Computed values

According to DFT-PBEsol, GaSc$_2$N$_3$ (I4/mmm, No. 139) has a C$_{13}$ of 137.1 GPa, a C$_{33}$ of 369.3 GPa, a C$_{44}$ of 155.7 GPa, a Poisson's ratio from the Hill-averaged bulk and shear moduli of 0.219, a polycrystalline P-wave velocity of 8.800 km s⁻¹ and a transverse sound velocity v$_t$ of the polycrystalline aggregate of 5.276 km s⁻¹.
According to DFT-PBE, AlBN$_2$ (P3m1, No. 156) has a harmonic mean of the directional hole effective masses of 0.807 m_e.
At the DFT-PBEsol level, AlGa$_2$N$_3$ (P3m1, No. 156) shows a C$_{13}$ of 86.69 GPa, a C$_{33}$ of 405.9 GPa, a C$_{44}$ of 93.83 GPa, a Poisson's ratio from the Hill-averaged bulk and shear moduli of 0.262, an estimated Vickers hardness (empirical correlation) of 16.49 GPa and a polycrystalline P-wave velocity of 8.074 km s⁻¹.
Experimentally, unstrained ZnTe (F-43m) has a volume of 28.22 Å³/atom (diffraction). At the DFT-PBEsol level, zinc telluride (ZnTe) (-1.5% biaxial strain in the (001) plane) shows a volume per atom of 27.5 Å³/atom.
At the WC level, cubic lanthanum dihydride (-1.5% biaxial strain in the (001) plane, other dimensions held) shows a DOS near E$_F$ (about ±0.2 eV) of 0.310 states/eV per atom and a Fermi-surface average of v$_F$ of 5.175 10⁵ m/s.
According to DFT-PBEsol, aluminum (Al) (+0.8% biaxial strain in the (111) plane) has a product of resistivity and electron mean free path in the ab plane of 4.955 10⁻¹⁶ Ω m², a ρ$_{0λ}$ along c of 5.034 10⁻¹⁶ Ω m², an energy difference ΔE with respect to the unstrained lattice of 0.786 meV/atom and an average of the two in-plane principal stresses (tension taken as positive) of 1.104 GPa.
At the DFT-PBEsol level, cadmium metaphosphate (CdP$_2$O$_6$) (P$\bar{3}$1m, No. 162) (remark: without LO-TO splitting) shows a highest-frequency Γ mode without LO–TO splitting of 879 cm^-1.
In the lab, CdMgC2O6 (R-3) shows a volume of 10.30 Å³/atom (diffraction). At the DFT (LDA) level, dolomite-type CdMgC2O6 (R-3) shows a volume per atom of 9.9 Å³/atom.